Calculated properties

Q: What does PBEsol+SOC give for CaPtAs (space group P-6m2)?
A: The computed band gap is 0.00 eV.
Measurements on CaPtAs (I41md) find a band gap of 0 eV (a metal, no gap).

Q: What does r2SCAN-L give for CsCdCl3 (space group P63/mmc) (same cell size and shape as FrCdCl3)?
A: The computed band gap is 4.06 eV.
In the lab, CsCdCl3 (hexagonal perovskite, P63/mmc) shows an optical gap of 5.13 eV (nanostructure, diffuse reflectance UV-vis).

Q: What does HISS give for MgLu2Al7 (space group P-4m2)?
A: The computed band gap is 0.00 eV.

Q: What does HSE06 give for CdZn5SSe5 (space group Cm)?
A: The a is 15.03 Å, the lattice parameter b is 4.037 Å, the lattice parameter c is 9.655 Å, the mass density is 5.098 g/cm^3, the mean distance to the closest neighbouring atom is 2.444 Å and the lattice angle β of the conventional cell is 105.6 degrees.

Q: What does r2SCAN+rVV10 give for Sn2PtSSe5 (space group P3m1)?
A: The hole eff. mass (directional harmonic avg.) is 1.056 m₀.

Task: estimate the LDA result for SnWS4 (space group Cm).
Answer: ΔEf -0.46 eV atom⁻¹

Q: What does HSE06 give for CdSnAsSb (space group R3m) (remark: without LO-TO splitting)?
A: The maximum zone-center phonon frequency (no LO-TO splitting) is 233 cm⁻¹.

Task: estimate the HSE06 result for In2PbCl6 (space group R3).
Answer: electron effective mass m* 1.26 m₀

Q: What does r²SCAN give for Y2ZrN3 (space group P-3m1)?
A: The ΔEf is -1.98 eV atom⁻¹.

Task: estimate the PBEsol result for BeZn3Te4 (space group P-4m2) (-1.2% biaxial strain in the (100) plane) (remark: without LO-TO splitting).
Answer: maximum zone-center phonon frequency (no LO-TO splitting) 464 cm⁻¹

Q: What does r²SCAN give for In2Ga2Al3As7 (space group R3m)?
A: The volume per atom is 24.4 A^3/atom.

Task: estimate the r²SCAN result for Fe9Ge (space group C2/m).
Answer: ΔEf -0.05 eV atom⁻¹

Task: estimate the r2SCAN+D3(BJ)-ATM result for SrPtO3 (space group Cmcm).
Answer: volume per atom 12.4 A^3/atom

Task: estimate the PBEsol result for SrLaAsS (space group R3m).
Answer: ΔEf -1.80 eV atom⁻¹

Task: estimate the r²SCAN result for CsI2 (space group C2/m) (applied [010]–[100] shear of +4.5%).
Answer: static relative permittivity 11.2

Task: estimate the r²SCAN result for Ga2Al2P3Sb (space group R3m).
Answer: electron effective mass m* 0.19 m₀